Computed values

Compound & Symmetry & System & Method & Cell volume per atom [Å3/atom] & lab value \\
\hline
Na2CuMgF7 & Imma & - & DFT-r2SCAN & 12.0 & - \\
GeLa$_{2}$Te & R$\bar{3}$m & - & DFT-PBE & 32.8 & - \\
LiS$_{2}$Sm & P6$_{3}$mc & - & DFT-r2SCAN & 21.8 & - \\
Al$_{3}$BeN$_{5}$Zr & R3m & - & DFT-r2SCAN & 10.5 & - \\
Ra4Bi3O10 & I4/mmm & - & DFT-r2SCAN & 18.0 & - \\
VF3 & P6/mmm & - & r²SCAN+U & 15.7 & VF3 (R-3c): volume = 12.95 Å³/atom (diffraction) \\
Ba2NiMn2O5 & I-4m2 & - & DFT-r2SCAN & 15.1 & - \\
Cs$_{2}$H$_{6}$Si & Fm$\bar{3}$m & - & DFT-r2SCAN & 17.2 & - \\
EuNiSn$_{2}$ & Cmcm & - & DFT-r2SCAN & 22.7 & - \\
Rb3LiPb4 & Cmcm & - & DFT-PBE & 41.0 & - \\
LuPtScZn & P4/nmm & - & DFT-r2SCAN & 19.0 & - \\
Cr$_{2}$Mn$_{3}$O$_{6}$ & C2/m & - & r²SCAN+U & 10.8 & - \\
BaZrSe3 & Fddd & - & r²SCAN+rVV10 & 31.7 & - \\
Li6OS2 & P-3m1 & - & DFT-PBE & 13.0 & - \\
B$_{2}$BeH$_{2}$O$_{5}$ & P1 & - & r²SCAN0 & 6.5 & - \\
As$_{3}$Co$_{4}$In & Imm2 & - & DFT-r2SCAN & 14.0 & - \\
KCu2(SO4)2(OH)2 & C2/m & - & DFT-r2SCAN & 11.4 & - \\
Mg$_{6}$NiO$_{8}$ & Fm$\bar{3}$m & - & r²SCAN+U & 9.6 & - \\
CuTe$_{3}$ThTl & Cmcm & - & r²SCAN+rVV10 & 31.8 & - \\
B$_{2}$CoNb & Pnma & - & DFT-PBE & 9.6 & volume = 9.72 Å³/atom (diffraction) \\
CaHfO3 & Pnma & - & r²SCAN+rVV10 & 11.5 & - \\
B$_{4}$Ir$_{5}$Tm$_{2}$ & Fmmm & - & DFT-r2SCAN & 13.5 & - \\
CsAsS2 & C2/c & - & DFT-r2SCAN & 35.2 & - \\
RhIrSi2 & P21/m & no spin & DFT-r2SCAN & 13.9 & - \\
zircon-type LuPO4 & I41/amd & - & DFT-r2SCAN & 11.5 & volume = 11.40 Å³/atom (diffraction) \\
YZr3Co8In4 & Pm-3m & - & DFT-r2SCAN & 16.0 & - \\
Os$_{2}$Re & Pnma & - & DFT-r2SCAN & 14.2 & - \\
FeH$_{6}$Mn$_{2}$ & Fm$\bar{3}$m & - & DFT-r2SCAN & 6.8 & - \\
BeGa$_{3}$Hf$_{2}$Zr$_{4}$ & Amm2 & - & DFT-r2SCAN & 19.2 & - \\
As$_{5}$Cd$_{2}$GaSi$_{2}$ & C2 & - & DFT-r2SCAN & 23.8 & - \\
ISSm & R$\bar{3}$m & - & DFT-PBE & 36.2 & volume = 32.42 Å³/atom (diffraction) \\
F$_{5}$MnNa$_{2}$ & P$\bar{1}$ & - & r²SCAN+U+rVV10 & 12.5 & - \\